DFT results

formula	symmetry	case	functional	remark	result	expt.
ordered InP$_{0.5}$As$_{0.5}$	P$\bar{4}$m2	-	DFT (PBEsol)	-	V/N 27 A^3/atom	-
ordered GeSe$_{0.5}$Te$_{0.5}$	Cm	+2% (010) biaxial strain	DFT-LDA	doubtful: the gap is so narrow that the bands may be inverted	directionally averaged hole effective mass (harmonic mean) 0.086 m_0	-
rhombohedral perovskite CsGeI$_{3}$	-	-	r2SCAN meta-GGA	-	bulk modulus 10 GPa	-
Ge$_{2}$Ga$_{2}$S$_{5}$	P$\bar{3}$m1	-	DFT-LDA	without LO-TO splitting	ω$_{max}$(Γ) 325 cm^-1	-
Cd3Hg2S4Se	R3m	-	PET-OMat-S (machine-learned potential)	-	ΔE$_{f}$ -0.4 eV/atom	-
ordered Ga$_{0.8}$Al$_{0.2}$As	I$\bar{4}$m2	-	DFT (PBE)	-	electron band mass 0.03 m_0	-
Sb$_{2}$GaAs$_{3}$	I$\bar{4}$m2	-	r2SCAN meta-GGA	doubtful: it includes the strain energy of another functional's geometry	ΔE$_{f}$ 0.1 eV/atom	-
TiN	Fm$\bar{3}$m	cell parameters taken from ZrN	DFT (PBEsol)	-	C44 125.9 GPa; Poisson's ratio ν$_{H}$ in the Hill approximation 0.127; polycrystalline longitudinal sound velocity 6.720 km/s; aggregate shear-wave velocity V$_{S}$ 4.394 km/s; Debye temperature from elastic constants 627.2 K	unstrained TiN (cubic, Fm-3m): Poisson's ratio 0.19; unstrained TiN (rock-salt (B1), Fm-3m): Debye temperature 636 K
MnCoPt$_{3}$Pd$_{3}$	P$\bar{4}$m2	-1.2% axial strain in the [001] direction	DFT (PBEsol)	-	DOS within ~0.2 eV of E$_{F}$ 1.335 states/eV per atom; electron spin polarization in an energy window around E$_{F}$ -35.03 %; largest atomic spin magnetic moment 3.957 Bohr magnetons	-
Lu$_{2}$MnAl	Pbcm	-	DFT (PBE)	-	largest atomic spin magnetic moment 3.100 Bohr magnetons	-
BAl$_{3}$N$_{4}$	Cm	-	DFT-LDA	-	V/N 9 A^3/atom	-
CuRh2Se4	Fd-3m	-1% biaxial strain in the (110) plane	CHGNet 0.3.0 (machine-learned potential)	-	strain-induced change in total energy 0.581 meV atom⁻¹; mean in-plane stress σ$_{∥}$ (positive = tensile) -0.521 GPa	-
AlSb	F$\bar{4}$3m	+1% (001) biaxial strain	GW (G0W0@PBE)	-	calculated band gap E$_{g}$ 1.6 eV	unstrained AlSb (F-43m): band gap 1.65 eV (indirect)
PbTiO$_{3}$	Amm2	cell parameters taken from BaTiO$_{3}$	GLLB-SC	-	calculated lowest direct bandgap 3.846 eV	-
ordered Mg$_{0.25}$Zn$_{0.75}$O	Pmm2	+1.5% (001) biaxial strain	DFT (PBE)	-	V/N 12 A^3/atom	-
BeZn$_{3}$S$_{3}$Se	R3m	-	DFT (PBEsol)	-	ΔE$_{f}$ -0.8 eV/atom	-
Ta3W3N4	P4mm	-	DFT (PBE)	-	DOS within ~0.2 eV of E$_{F}$ 0.282 states/eV per atom	-
MgMn$_{4}$S$_{6}$	R$\bar{3}$	-	DFT (PBEsol)	-	net magnetic moment μ 0.0 μB per atom	-
wurtzite AlN	P6$_{3}$mc	-2.4% (10$\bar{1}$0) biaxial strain	DFT (PBE)	-	unit-cell parameter c 4.904 angstrom; ρ 3.297 g/cm^3; ⟨d$_{NN}$⟩ 1.883 angstrom; min. N–1NN distance 1.883 angstrom; longest N–X distance (X = first-shell neighbor) 1.894 angstrom; ε$_{⊥}$ (normal to the (10$\bar{1}$0) plane) 1.526 %	unstrained AlN (cph, P63mc): density 3.27 g/cm³ (from lattice parameter); unstrained AlN (hcp, P63mc): a = 3.11, c = 4.975 Å
ThCr2Si2-type LaCo$_{2}$P$_{2}$	I4/mmm	(110)-plane biaxial strain: +3%, cell clamped out of plane	DFT (PBEsol)	doubtful	strain-induced change in total energy 23.16 meV atom⁻¹	-
L11 PtCu	-	-	DFT-LDA	-	V/N 13 A^3/atom	-
CaFCl	P6$_{3}$/mmc	-	PET-OMAD-S (machine-learned potential)	-	V/N 18 A^3/atom	CaFCl (P4/nmm): volume 17.23 Å³/atom (diffraction)
Ge$_{2}$C$_{3}$	R3m	-	GFN1-xTB (tight binding)	-	DOS within ~0.2 eV of E$_{F}$ 0.182 states/eV per atom	-
2H-CuGaO$_{2}$	-	-0.5% (0001) biaxial strain	HSE06+D3(BJ)	-	calculated lowest direct bandgap 3.554 eV	CuGaO2 (Pna21): optical gap 1.47 eV (at an unstated temperature, by diffuse reflectance, on a powder)
Ca$_{2}$AlTaO$_{6}$	P4/mmm	-	GW (G0W0@PBE)	-	calculated band gap E$_{g}$ 3.3 eV	-
rhombohedral AgBiSe$_{2}$	-	-	revPBE+D3(BJ)	-	E − E(P4/mmm) -110.4 meV atom⁻¹	-
IrPtNi$_{6}$Si$_{8}$	Pm	-1.2% (001) biaxial strain	GFN1-xTB (tight binding)	doubtful: it relaxed to a cell whose proportions differ from the given one's by over 8%	V/N 14 A^3/atom	-
ZrTiNbN$_{3}$	Imm2	-	DFT (PBEsol)	-	longest Ti–X distance (X = first-shell neighbor) 2.197 angstrom	-
Ge5Sn	P2/m	-	DFT (PBEsol)	-	⟨d⟩ from the Sn site to its 4 NNs 2.603 angstrom	-
Ti$_{6}$GaAs	P$\bar{6}$m2	(0001)-plane biaxial strain: +2%, cell clamped out of plane	DFT-LDA	-	DOS within ~0.2 eV of E$_{F}$ 0.951 states/eV per atom	-
ordered CdSe$_{0.5}$Te$_{0.5}$	R$\bar{3}$m	-	revPBE	-	DOS within ~0.2 eV of E$_{F}$ 0.307 states/eV per atom; mean magnitude of the group velocity on the Fermi surface 4.254 10⁵ m/s	-
Li$_{4}$ZrTiSi$_{2}$O$_{10}$	P4mm	-1.2% (001) biaxial strain	LAK	-	electron band mass 2.39 m_0	-